First-principles data

Within MS2, a 2D form of B$_{2}$CTe (P3m1) (1-layer) is found to have a density of states within about 0.2 eV of the Fermi level of 0.249 states/eV per atom.

Within PBE+D3(BJ), the (10$\bar{1}$0) surface plane of 2H-gallium phosphide (film 6.7 angstroms in thickness) is found to have an ionization potential of 5.4 eV. As measured, GaP (F-43m) has an ionisation energy of 5.83 eV (photothreshold).

NbWMo2S8 (Pmm2) was studied in PBE+D3(BJ), where its density of states within about 0.4 eV of the Fermi level equals 0.233 states/eV per atom.

Within DFT-PBEsol, a phosphorus-on-sulfur substitution (site 1 of 3) in ordered BeZn$_{2}$S$_{1.5}$Se$_{1.5}$ (P1) (1/9 substitution) is found to have a substitution energy of 2.4 eV.

A sheet of MoSSe (P63mc) (3 layers) was studied in HSE06@PBE, where its theoretical smallest direct gap equals 1.072 eV.

A carbon-on-nitrogen substitution (site 3 of 4) in Sc$_{5}$InN$_{6}$ (P2/m) (1/12 substitution) was studied in DFT-PBE (remark: doubtful), where its net spin moment of the cell equals 0.112 μB and its largest spin moment on one atom equals 0.019 μB.

Within DFT-PBEsol, the (100) surface plane of Co$_{3}$Pd (Imm2) (film 6.4 angstroms in thickness) is found to have a density of states within about 0.2 eV of the Fermi level of 1.256 states/eV per atom, a spin polarisation near the Fermi level of -74.44 % and a largest spin moment on one atom of 2.017 μB.

Within DFT-PBEsol, S substituting for Cl (site 2 of 2) in Mg4AsCl5 (P31m) (1 in 15) is found to have a net spin moment of the cell of 0.998 μB and a largest spin moment on one atom of 0.213 μB.

The (110) surface of EuO (Fm-3m) (7.0 Å film) was studied in DFT-PBEsol, where its net moment equals 3.5 μB per atom.

Within PBE+D3(BJ), a 2D form of TiVS$_{4}$ (P2/m) (2-layer) is found to have a net moment of 0.1 μB per atom.

Within HSE06@PBE, a 2D form of BiSb$_{3}$S$_{3}$Te$_{3}$ (Cm) (2-layer) is found to have a theoretical band gap of 0.7 eV.

Within DFT-r2SCAN, Cd$_{2}$HgS$_{3}$ (Cmc2$_{1}$) is found to have a mean distance from Hg to its 4 nearest neighbours of 2.569 Å.

InAlS$_{3}$ (P6$_{3}$/mmc) was studied in DFT-PBE, where its theoretical widest gap near the Fermi level equals 1.058 eV and its theoretical gap between filled and empty levels equals 1.058 eV.

Within DFT-r2SCAN, a (010)-oriented slab of NiTi (roughly 10 angstroms thick) is found to have a theoretical band gap of 0.0 eV.

Within MACE-MPA-0+D3(BJ) (machine-learned potential), alpha-PbO2-type germanium dioxide (Pbcn) is found to have a volume of 9 Å³ per atom. As measured, GeO2 (P42/mnm) has a volume of 9.26 Å³/atom (diffraction).

Within SevenNet-l3i5 (machine-learned potential), the (10$\bar{1}$0) surface plane of cinnabar-type cadmium telluride (film 5.3 angstroms in thickness) is found to have a surface energy of 0.2 J/m².